DFT results

[HSE06] CuAg in Pm-3m, lattice parameters set to PdCu values: calculated energy gap = 0.00 eV
[SevenNet-l3i5 (machine-learned potential)] potassium tantalum oxide in Pm-3m, +1.2% strain applied along the [001] axis: atomic volume = 13.2 Å^3/atom; vs experiment: unstrained KTaO3 (Pm-3m): volume 12.69 Å³/atom (298 K, diffraction)
[MS2] ordered Mg0.5Zn0.5Se in I-42d: directionally averaged hole effective mass (harmonic mean) = 0.419 m₀
[r²SCAN-L] VCuRh2 in Fm-3m, lattice parameters set to Rh2CuPb values (remark: doubtful: the average over energy may be far from the value at the Fermi level itself, and can even change the other way): near-Fermi-level density of states (DOS, window half-width ≈ 0.2 eV) = 0.601 states/eV per atom
[HSE06] ordered Cd0.25Zn0.75Se in R3m, under 3 GPa pressure (remark: without LO-TO splitting): highest optical phonon frequency at Γ = 249 cm⁻¹
[r2SCAN] hafnium disulphide in Pbca: atomic volume = 19.7 Å^3/atom
[PBEsol] SnSiGe4N8 in Pm: polycrystalline longitudinal sound velocity = 6.677 km s⁻¹, transverse sound velocity vt of the polycrystalline aggregate = 3.640 km s⁻¹, Debye characteristic temperature from elastic data = 519.7 K
[HSE06] VNaCl3 in P63/mmc (remark: not the ground state): maximum local spin moment = 2.627 Bohr magnetons